First-principles data

Task: estimate the DFT-HSE06 result for rock-salt rubidium bromide.
Answer: theoretical band gap 5.33 eV
When it is measured, the optical gap is 6.6 eV (lowest absorption peak).

Q: What does DFT-PBE give for a nanosheet of WSeTe?
A: The theoretical minimum direct energy gap is 1.361 eV.

Task: estimate the optB88-vdW result for IrCu2Al in R3m, No. 160.
Answer: V/N 13.3 Å3/atom

Task: estimate the r²SCAN+D3(BJ) result for BiSbSe3 in Cm, No. 8.
Answer: electron effective mass 0.15 m_0

Q: What does DFT-PBEsol give for HfGeTi2O8 in P2, No. 3 (+1.2% equibiaxial strain in (001))?
A: The theoretical band gap is 2.70 eV.

Task: estimate the PBEsol+D3 result for magnesium aluminum oxide spinel in Fd-3m, No. 227 (-1.5% biaxial strain in (001), no Poisson relaxation).
Answer: elastic strain energy 5.535 meV per atom and mean in-plane stress (negative in compression) -6.457 GPa

Task: estimate the MACE-MPA-0 (machine-learned potential) result for InAlO3 in R-3c, No. 167.
Answer: single-crystal elastic constant C44 77.74 GPa, polycrystalline Poisson's ratio ν (Hill average) 0.370, polycrystalline longitudinal sound velocity 6.277 km/s, polycrystalline transverse sound velocity 2.847 km/s and θ_D^el 439.9 K

Task: estimate the rigid-ion Morse (force field) result for SnGe3O8 in P3m1.
Answer: V/N 22.6 Å3/atom

Q: What does HSE06@PBE give for CdS in P63mc (on the lattice of CdSe)?
A: The theoretical minimum direct energy gap is 1.753 eV.
As measured, unstrained CdS (P63mc) has a band gap of 2.42 eV (bulk).

Task: estimate the DFT-HSE06 result for GeSb2Te4 (GST124) in I-4m2, No. 119 (external pressure of 2 GPa).
Answer: theoretical band gap 0.00 eV

Q: What does DFT-r2SCAN give for ZnSiPBi in R3m?
A: The DOS(E_F) is 0.630 states/eV per atom and the mean magnitude of the group velocity on the Fermi surface is 5.070 10⁵ m/s.

Task: estimate the DFT-PBEsol result for a sheet of ZrTiSnS6.
Answer: electron effective mass 0.61 m_0

Q: What does LAK give for TiVCN in P4/mmm, No. 123?
A: The theoretical band gap is 0.00 eV.

Task: estimate the DFT-PBE result for wurtzite indium(III) antimonide in P6_3mc, No. 186 (uniaxial strain ∥ [1-100]: -0.8%).
Answer: V/N 35.9 Å3/atom
Measurements on unstrained InSb (F-43m) find a volume of 33.98 Å³/atom (diffraction).

Q: What does HSE06@PBE give for ilmenite NaSbO3 in R-3?
A: The theoretical minimum direct energy gap is 4.700 eV.
In the lab, NaSbO3 (R-3) shows a band gap of 3.6 eV (ilmenite).

Q: What does HSE06@PBE give for Ge3SiO8 in R-3, No. 148 (-1.2% equibiaxial strain in (0001))?
A: The theoretical minimum direct energy gap is 3.553 eV.

Q: What does DFT-PBE give for HfTi3O8 in Immm, No. 71?
A: The theoretical minimum direct energy gap is 2.089 eV.

Q: What does PET-MAD-S 1.6 (machine-learned potential) give for CuAlAs2P2 in C2, No. 5 (-1.5% biaxial strain in (001), no Poisson relaxation)?
A: The elastic strain energy is 4.387 meV per atom and the mean in-plane stress (negative in compression) is -2.538 GPa.

Task: estimate the WC result for VRuO3 in R3c, No. 161.
Answer: magnetic moment 0.20 μB/atom

Task: estimate the DFT-PBE result for Pb2HfNbO6 in P4/mmm (+4.5% shear strain between [110] and [001]).
Answer: DOS near E_F (about ±0.2 eV) 0.330 states/eV per atom, elastic strain energy 0.815 meV per atom and tangential stress 1.300 GPa

Q: What does DFT-PBEsol give for LiHgC12 in P6/mmm, No. 191 (remark: without LO-TO splitting)?
A: The top zone-centre optical mode is 1411 cm^-1.

Q: What does DFT-PBEsol give for Ti4C3N in Pm-3m, No. 221 (uniaxial strain ∥ [001]: -1.5%)?
A: The crystallographic density D_x is 5.204 g/cm³, the average nearest-neighbor distance is 2.103 Å, the shortest C nearest-neighbour distance is 2.103 Å, the longest C–X distance (X = first-shell neighbor) is 2.140 Å and the average transverse strain is 0.278 %.

Q: What does DFT-PBE give for BaSb2O6 (barium antimonate) in P-31m, No. 162?
A: The electron effective mass is 0.43 m_0.

Task: estimate the DFT-PBEsol result for YGaN2 in R-3m, No. 166 (remark: without LO-TO splitting).
Answer: top zone-centre optical mode 586 cm^-1

Task: estimate the DFT-PBEsol result for Hg2STe in R3m, No. 160.
Answer: DOS near E_F (about ±0.2 eV) 0.085 states/eV per atom

Q: What does WC give for AgCuSc2S4 in I-4, No. 82?
A: The theoretical minimum direct energy gap is 1.578 eV.

Task: estimate the DFT-PBEsol result for a sheet of WVSSe3.
Answer: DOS near E_F (about ±0.2 eV) 0.658 states/eV per atom

Task: estimate the DFT-PBE result for Pb2TiSnO6 in P4/mmm, No. 123 (remark: without LO-TO splitting).
Answer: top zone-centre optical mode 697 cm^-1

Task: estimate the DFT (LDA) result for CaZrC4 in P2/m, No. 10 (P-1-ordered, unlike-pair fraction 67%) (remark: doubtful: it includes the strain energy of another functional's geometry).
Answer: ΔE relative to the C2/m configuration 92.01 meV per atom

Task: estimate the DFT-PBEsol result for TaMoW2 in P2/m, No. 10.
Answer: DOS near E_F (about ±0.2 eV) 0.374 states/eV per atom and mean magnitude of the group velocity on the Fermi surface 7.777 10⁵ m/s

Task: estimate the DFT-PBEsol result for HfZr4NbN6 in Cm, No. 8 (+3% equibiaxial strain in (001)).
Answer: DOS near E_F (about ±0.4 eV) 0.364 states/eV per atom, elastic strain energy 35.56 meV per atom and mean in-plane stress (negative in compression) 15.80 GPa

Q: What does PBE+D3(BJ) give for PbGePAs in R3m, No. 160?
A: The electron effective mass is 0.33 m_0.